{"formula": "TiAu₅Cd", "sg": "Cm, No. 8", "xc": "DFT-r2SCAN", "net spin moment [μB/atom]": 0.00}
{"formula": "F–Si(O)–NH–Si–CH₃ dimer system subjected to +1% applied strain", "xc": "DFT-PBE", "combined strain and steric hindrance energy [eV per dimer]": 0.63}
{"formula": "Ba2RuH6", "sg": "Fm-3m", "xc": "DFT-r2SCAN", "calculated density [g/cm3]": 4.89, "E_hull (compound itself excluded from the hull) [meV per atom]": -191, "cohesion energy [eV atom⁻¹]": 3.38}
{"formula": "MgPtAs", "sg": "F-43m", "case": "(331) surface", "xc": "DFT-r2SCAN", "E_surf [J/m²]": 0.93}
{"formula": "nickeline (nickel monoarsenide)", "xc": "DFT-PBE", "formation enthalpy [eV atom⁻¹]": -0.28, "experiment": "formation enthalpy -72 kJ/mol (hexagonal, 298 K)"}
{"formula": "BaTa₂O₃(AsO₄)₂", "sg": "R32, No. 155", "xc": "DFT-PBEsol", "calculated density [g/cm3]": 5.86}
{"formula": "Ba₃CaNd₈Pd₄O₂₀", "sg": "I4, No. 79", "xc": "DFT-r2SCAN", "remark": "4f moments left out", "net spin moment [μB/atom]": 0.00}
{"formula": "HfOs (211)", "sg": "Pm3̄m, No. 221", "xc": "DFT-r2SCAN", "E_surf [J/m²]": 3.08}
{"formula": "Na2GeTeO6", "sg": "R3", "xc": "DFT-r2SCAN", "volume [A^3/atom]": 12.0, "experiment": "Na2GeTeO6 (P-31c): volume 11.96 Å³/atom (diffraction)"}
{"formula": "Al-doped 4H-SiC (N_Al = 10^20.15 cm⁻³, T_growth = 2100 °C, anion share = 1)", "xc": "HSE06 defect energies in mass action", "decimal logarithm of the hole number density per cubic centimetre": 19.13, "log10(compensating charge concentration [cm^-3])": 17.18, "chemical potential excess over saturation [eV]": -0.0406}
{"formula": "GdSI", "sg": "Pmmn, No. 59", "xc": "r2SCAN+rVV10", "maximum local magnetic moment [μB]": 6.97, "magnetization [T]": 0.00, "energy of the lowest non-ferromagnetic order relative to the ferromagnetic state [meV per magnetic atom]": -3}
{"formula": "HfO2: polar orthorhombic HfO2 with 1 O, 1 Y and 2 H added, and 1 Hf removed, in charge state +1, structure 028c2f", "xc": "PBEsol", "energy relative to the starting structure [eV]": 0.38}
{"formula": "NbC on GaN with an interlayer of ten aluminum nitride planes followed by one gallium nitride plane (strain −2.4%, indium in plane no. 3 of the channel)", "xc": "PBE", "remark": "planes in order from the GaN", "2DEG sheet density [10¹²/cm²]": 16.7, "avg. barrier height [eV]": 2.22, "minimum intralayer buckling δ_min of the nitride planes [angstrom]": 0.61, "depth of the two-dimensional electron system (2DES) [angstrom]": 5.99, "subband splitting ΔE [eV]": 1.16}
{"formula": "Si: silicon with 1 As and 2 Ga added, and 1 Si removed, structure c63f11", "xc": "PBEsol", "energy relative to the starting structure [eV]": 0.64}
{"formula": "diamond (C), doped with 10^19.65 cm⁻³ B, grown at 1700 °C", "xc": "HSE (25% exact exchange, 33% in cubic BN) defect energies in mass action", "decimal logarithm of the hole number density per cubic centimetre": 18.11, "chemical potential excess over saturation [eV]": -0.126}
{"formula": "WRh2", "sg": "Cmcm", "xc": "DFT-r2SCAN", "formation enthalpy [eV atom⁻¹]": -0.21}
{"formula": "GaN: GaN with 3 F added and 1 Ga removed, in charge state +1, structure ad4c2d", "xc": "PBEsol", "energy relative to the starting structure [eV]": 0.37}
{"formula": "Tl₃SbO₃", "sg": "Pc, No. 7", "xc": "r2SCAN+rVV10", "volume [A^3/atom]": 22.5}
{"formula": "ZnBe₂O₃", "sg": "Cmc2₁, No. 36", "xc": "DFT-r2SCAN", "incompressibility [GPa]": 193}
{"formula": "LaPd", "sg": "I41/amd", "xc": "DFT-PBE", "net spin moment [μB/atom]": 0.00}
{"formula": "cristobalite-type phosphoryl nitride", "sg": "I2₁2₁2₁, No. 24", "xc": "DFT-HSE06", "computed energy gap [eV]": 6.74}
{"formula": "AuOF", "sg": "C2/c", "xc": "r2SCAN+D4", "net spin moment [μB/atom]": 0.00}
{"formula": "PbFCl-type calcium bromide fluoride", "xc": "PBEsol ΔSCF, scaled to measurement", "energy of the first 4f→5d absorption band of Ce³⁺ [eV]": 4.06, "Ce³⁺ 5d → 4f emission band position [eV]": 3.75}
{"formula": "ThIr₂Si₂", "sg": "P4/nmm, No. 129", "case": "hydrogen interstitial", "xc": "DFT-r2SCAN", "H–host binding energy for a single guest atom [eV]": -0.20, "ΔV on adding one H atom [Å^3]": 1.5, "H-induced change in net cell magnetic moment (one atom added) [μB]": 0.00}
{"formula": "NASICON LTP", "xc": "DFT-r2SCAN", "EST (electron) [eV]": 0.70, "energy of the self-trapped electron level below the conduction band edge [eV]": 1.58, "depth of the small electron polaron state localised on titanium [eV]": 1.58}
{"formula": "Er₅Pt₃", "sg": "I4/mcm, No. 140", "xc": "DFT-r2SCAN", "formation enthalpy [eV atom⁻¹]": -1.09}
{"formula": "WS2: monolayer WS2 with 3 W removed, structure 15ce6c", "xc": "PBEsol", "energy relative to the starting structure [eV]": -0.38}
{"formula": "KPbOF (001)", "sg": "P4/nmm, No. 129", "xc": "r2SCAN+rVV10", "ionization potential (semilocal DFT) [eV]": 4.89, "EA (semi-local DFT) [eV]": 1.61}
{"formula": "DyNiSi (101)", "sg": "Pnma, No. 62", "case": "no spin", "xc": "DFT-r2SCAN", "E_vac − EF [eV]": 2.84}
{"formula": "SrLuY₃Si₄", "sg": "Pmmn, No. 59", "xc": "DFT-r2SCAN", "net spin moment [μB/atom]": 0.00}
{"formula": "ZnAl2S4", "sg": "P21", "xc": "DFT-HSE06", "computed direct band gap [eV]": 3.87}
{"formula": "Ce₂N₂Te (001)", "sg": "C2/m, No. 12", "xc": "r2SCAN+rVV10", "E_surf [J/m²]": 0.74}